(HF)3(NF3) (space group R3) / r2SCAN+rVV10 / volume 11.2 Å³ per atom
FeIr7 (space group P4/mmm) / DFT-r2SCAN / volume 14.0 Å³ per atom
GeHf3O8 (space group P2/c) / DFT-r2SCAN / volume 10.7 Å³ per atom
AlReSi (space group Ibam) / r2SCAN+rVV10 / volume 13.4 Å³ per atom
MoB (space group I41/amd), no spin / DFT-r2SCAN / volume 10.3 Å³ per atom [experiment: MoB (I41/amd): volume 10.23 Å³/atom (diffraction)]
AlBrCl3Na (space group Cm) / r2SCAN+rVV10 / volume 26.9 Å³ per atom
N4NaTi3 (space group R-3m) / DFT-r2SCAN / volume 10.4 Å³ per atom
Ge4I2Te3 (space group P-3m1) / r2SCAN+D4 / volume 29.5 Å³ per atom
Cs6W2MoO12 (space group Fddd) / DFT-r2SCAN / volume 25.1 Å³ per atom
As2Ba3O2Zn2 (space group C2/m) / DFT-r2SCAN / volume 22.4 Å³ per atom
Cu2Mg2Se3 (space group R-3m) / HSE06+D3 / volume 17.6 Å³ per atom
BiHNa4 (space group Cmc21) / DFT-r2SCAN / volume 23.9 Å³ per atom
H6KOsY (space group F-43m) / DFT-r2SCAN / volume 10.9 Å³ per atom
Al3Ga2Ge4 (space group P-3m1) / DFT-r2SCAN / volume 18.0 Å³ per atom
Au2Se (space group Pn-3m) / DFT-r2SCAN / volume 28.3 Å³ per atom
AlHg2Li2P3 (space group Imm2) / DFT-r2SCAN / volume 19.3 Å³ per atom
ordered Mg0.5Zn0.5 (space group P213) / DFT-r2SCAN / volume 18.1 Å³ per atom
Nd3Gd(BO3)4 (space group Pm) / DFT-r2SCAN / volume 11.6 Å³ per atom
Bi2ClF5 (space group Cm) / vdW-DF-cx / volume 15.8 Å³ per atom
B2UW (space group Pnma) / DFT-r2SCAN / volume 13.0 Å³ per atom
MgIr6 (space group R-3) / DFT-r2SCAN / volume 14.4 Å³ per atom
Bi2KPd3 (space group P6/mmm) / DFT-r2SCAN / volume 24.1 Å³ per atom
ordered SnTe0.25Se0.75 (space group Pm) / vdW-DF3-opt2 / volume 28.4 Å³ per atom
Al2Mg (space group I4/mmm) / DFT-r2SCAN / volume 17.9 Å³ per atom
Al4Li (space group P-3m1) / DFT-r2SCAN / volume 16.2 Å³ per atom
Ni6Si2B (space group P-62m) / DFT-r2SCAN / volume 10.0 Å³ per atom [experiment: volume 10.38 Å³/atom (diffraction)]
B2GaNb4Sc (space group I4/mcm) / DFT-r2SCAN / volume 14.7 Å³ per atom
BaBr8Ca7F8 (space group Pmm2) / vdW-DF3-opt2 / volume 20.4 Å³ per atom
H3RhY (space group Pm-3m) / DFT-PBE / volume 9.8 Å³ per atom
ZrSn6F16 (space group C2/c) / r2SCAN+rVV10 / volume 16.1 Å³ per atom
AlGa5Li2Mg2 (space group P4/mmm) / DFT-PBEsol / volume 16.9 Å³ per atom
InMo2O8Rb (space group R-3) / DFT-r2SCAN / volume 16.8 Å³ per atom [experiment: InMo2O8Rb (P-3m1): volume 18.62 Å³/atom (diffraction)]